{"compound": "CoNi2WO6", "space_group": "R3", "method": "PBEsol+U", "largest on-site spin moment [Bohr magnetons]": 2.647}
{"compound": "Y₃MnO₆", "space_group": "Cmc2₁", "method": "PBE+U", "largest on-site spin moment [Bohr magnetons]": 3.830}
{"compound": "CrSBr", "space_group": "Pmmn", "method": "vdW-DF-C09", "largest on-site spin moment [Bohr magnetons]": 3.029, "measured": "ordered moment = 3.09 μB (for Cr, at 1.8 K, by neutron diffraction, on a powder)"}
{"compound": "LaCoAsO", "space_group": "P4/nmm", "system": "pressurized to 4 GPa", "method": "HSE06 hybrid DFT", "largest on-site spin moment [Bohr magnetons]": 0.818}
{"compound": "CdCl2-type CoCl₂", "space_group": "R3̄m", "system": "under uniaxial strain of +1.6% in the [112̄0] direction", "method": "r²SCAN+rVV10", "largest on-site spin moment [Bohr magnetons]": 2.616, "measured": "unstrained CoCl2 (rhombohedral, R-3m): ordered moment = 3.1 μB (for Co, neutron diffraction)"}
{"compound": "beta-H₂NiO₂", "system": "(0001) plane strained biaxially by +1.5%", "method": "vdW-DF-C09", "largest on-site spin moment [Bohr magnetons]": 1.583, "E_strain [meV atom⁻¹]": 2.505, "mean in-plane stress σ∥ (positive = tensile) [GPa]": 3.568, "measured": "unstrained H2NiO2 (beta, brucite type, P-3m1): ordered moment = 2 μB (powder, for Ni, neutron diffraction)"}
{"compound": "tolbachite (CuCl₂)", "method": "r²SCANh", "largest on-site spin moment [Bohr magnetons]": 0.594, "measured": "ordered moment = 0.5 μB (monoclinic layered, for Cu, 2 K, neutron powder diffraction)"}
{"compound": "BaMn₂As₂", "space_group": "I4/mmm", "method": "DFT-LDA", "largest on-site spin moment [Bohr magnetons]": 2.866, "measured": "ordered moment = 3.9 μB (ThCr2Si2 type, for Mn)"}
{"compound": "NiWO₄", "space_group": "P2/c", "system": "ferromagnetic order", "method": "PBEsol+U", "largest on-site spin moment [Bohr magnetons]": 1.706, "measured": "NiWO4 (P2/c): ordered moment = 2.25 μB (for Ni, by neutron diffraction, on a single crystal)"}
{"compound": "Gd3Fe11Si4", "space_group": "P6/mmm", "method": "PBE+U", "largest on-site spin moment [Bohr magnetons]": 7.050}
{"compound": "TlVO2", "space_group": "P212121", "method": "PBE+U", "largest on-site spin moment [Bohr magnetons]": 1.900}
{"compound": "grattarolaite (Fe₃PO₇)", "system": "(0001) plane strained biaxially by +1.2%", "method": "mBJ", "remark": "not the ground state", "largest on-site spin moment [Bohr magnetons]": 4.183, "measured": "unstrained Fe3PO7 (rhombohedral, non-centrosymmetric, R3m): ordered moment = 4.3 μB (powder, for Fe)"}